## Ga₆LiSi [Imma]
strained cells' levels (r2SCAN, without spin-orbit coupling) results
hole deformation potential: 1.1 eV

## PbS [P4/nnc]
optB86b-vdW results
net magnetic moment μ: 0.00 μB per atom

## C₈Sc₃Ti₅ [R-3m]
r2SCAN meta-GGA results
theoretical density: 4.44 g/cm3
E_compound − E_competing phases: 126 meV per atom
E_coh per atom: 6.74 eV per atom
electronic density of states at the Fermi level N(EF): 0.35 per eV per atom

## AgAlBe₂O₄ [R-3m], temperature: 300
HSE06 hybrid DFT results
phonon thermal conductivity in the direction of highest conductivity at 300 K from HSE06 Boltzmann transport calculations: 81.13 W/mK
mean lattice contribution to the thermal conductivity at 300 K with all elements monoisotopic (Boltzmann equation, HSE06): 63.69 W/mK
Γ_4ph/Γ_total of heat-carrying modes (300 K, BTE, HSE06): 7.3 %
Λ50 at 300 K (phonon BTE, HSE06): 39.2 nm
300 K lattice thermal conductivity (LTC) along a from the Peierls–Boltzmann equation using HSE06: 81.13 W/mK
lattice thermal conductivity along the b axis at 300 K from the Boltzmann transport equation with HSE06: 81.13 W/mK

## Ba₂MgNbO₆ [Fm-3m]
r2SCAN meta-GGA results
net magnetic moment μ: 0.10 μB per atom

## TiTaC2 [P4/mmm]
r2SCAN meta-GGA results
net magnetic moment μ: 0.00 μB per atom

## Mg₂NiZn [Fm-3m]
r2SCAN meta-GGA results
net magnetic moment μ: 0.00 μB per atom

## GeN₂Zn [Pca2₁], (010)-oriented surface
r2SCAN meta-GGA results
VBM depth below vacuum: 6.11 eV

## Cs₂MgMo₄O₁₆Ti [P-1]
r2SCAN meta-GGA results
incompressibility: 12 GPa

## HfO₆Te₂ [P2₁/c]
DD-RSH-CAM with spin-orbit coupling results
calculated band-gap energy: 6.25 eV

## Cs2AgNiO4 [Amm2]
r2SCAN+U results
average volume per atom: 23.2 Å³ per atom

## Al₅Nb₃O₁₂ [Cmcm]
r2SCAN+rVV10 results
theoretical density: 5.04 g/cm3
E_compound − E_competing phases: 99 meV per atom
E_coh per atom: 6.65 eV per atom

## Ge₄Ta₃Y₂ [P2₁/c]
r2SCAN meta-GGA results
net magnetic moment μ: 0.00 μB per atom

## O₈V₂W [Pmmn]
r2SCAN+rVV10 results
heat of formation: -2.41 eV per atom

## Mg₃SeTe₂ [Imm2]
r2SCAN+rVV10 results
incompressibility: 42 GPa

## BiSiTe₃ [R-3]
HSE06 hybrid DFT results
calculated minimum direct band gap: 1.24 eV
experimental value: band gap 0.25 eV (infrared absorption edge)

## Hf₂O [Pnnm]
r2SCAN meta-GGA results
average volume per atom: 15.2 Å³ per atom

## ordered In₀.₂Al₀.₈N [Cmc2₁]
r2SCAN+rVV10, quasi-harmonic to first order results
r²SCAN orientation-averaged coefficient of linear thermal expansion at 300 K: 3.1 10⁻⁶/K
r²SCAN mean coefficient of linear thermal expansion (CLTE) between 300 and 1000 K: 4.9 10⁻⁶/K
Grüneisen γ (300 K, r²SCAN): 0.77
r2SCAN thermal pressure coefficient at 300 K: 1.81 MPa/K

## Ge2TeCl3 [P3m1]
r2SCAN+rVV10, from the optical spectrum results
ωp,intra: 1.92 eV

## PaTiU [P6/mmm]
r2SCAN meta-GGA results
heat of formation: -0.02 eV per atom

## FeHfTe [F-43m], (211)-oriented surface, spin-unpolarized
r2SCAN meta-GGA results
remark: may be polar
specific surface energy: 1.82 J/m²

## chalcopyrite In₀.₅Ga₀.₅Sb, (110)-oriented surface
r2SCAN+rVV10 results
specific surface energy: 0.61 J/m²

## GeLi [Cmcm]
DFT (PBEsol) results
average volume per atom: 16.6 Å³ per atom
experimental value: GeLi (I41/a): volume 17.23 Å³/atom (293 K, diffraction)

## Cr₄Cu₂MgS₈ [R-3m]
Boltzmann equation in r2SCAN results
relative coherence contribution to the lattice thermal conductivity at 300 K (BTE, r2SCAN): 13.25 %
average frequency-normalised phonon linewidth at 300 K (Boltzmann transport, r2SCAN): 3.36 %

## GeHgSe₃ [C222₁]
HSE06 hybrid DFT results
calculated band-gap energy: 1.68 eV

## 2H-WTe2 [P63/mmc], temperature: 900, bands: hse06, carriers: electrons, doping: 19
AMSET without the carriers' screening of phonons (r2SCAN's bands fitted to HSE06's, without spin-orbit coupling) results
S (AMSET, ne = 10¹⁹ cm⁻³, T = 900 K): -525 uV/K
peak n-type thermoelectric power factor S²σ at 900 K from AMSET: 136.8 μW/(cm K²)
AMSET-calculated best-axis power factor (PF) at 900 K, maximized over electron concentration: 159.3 μW/(cm K²)
AMSET n-type PF_best/PF_worst at 900 K and the optimal doping for the best axis: 1.7
ZT at optimal n-type doping (T = 900 K, assumed κL): 4.52

## HfNb2C3 [P4/nmm], spin-orbit: if heavy
Eliashberg theory (on r2SCAN's linear response, with PBEsol's spin-orbit correction) results
coherence length ξ of the defect-free superconductor from r2SCAN, with any correction for spin-orbit interaction: 34 nm
r2SCAN Fermi-surface spread of the superconducting gap Δk, including any spin-orbit correction: 68 %
electron–phonon coupling constant times mean square phonon energy (r2SCAN, including any spin–orbit correction): 1261 meV²

## Ag₂Br₆Cd₄I₁₈Mg₇ [P312]
r2SCAN+rVV10 results
net magnetic moment μ: 0.00 μB per atom

## S₄SiTl₄ [Cc]
HSEsol results
calculated minimum direct band gap: 2.76 eV
calculated band gap with SOC: 2.17 eV
theoretical density: 6.59 g/cm3
E_compound − E_competing phases: -24 meV per atom
experimental value: S4SiTl4 (monoclinic): density 6.59 g/cm³ (calculated from lattice parameters, X-ray); S4SiTl4 (phase not stated): band gap 2.2 eV

## NdO₆TaTi [C2]
an optimally tuned hybrid (PBE-based) results
remark: 4f levels left out
calculated lowest direct band gap minus fundamental band gap from the optimally tuned hybrid: 0.18 eV
tuned short-range exact-exchange admixture: 23.3 %
Wannier spread Ω of the orbital used for tuning: 1.12 Å²

## AgNO₃ [P2₁2₁2₁]
HSE06+D3 results
average volume per atom: 13.1 Å³ per atom
experimental value: AgNO3 (Pbca): volume 12.97 Å³/atom (diffraction)

## K2YScO4 [R-3m]
r2SCAN meta-GGA results
heat of formation: -3.00 eV per atom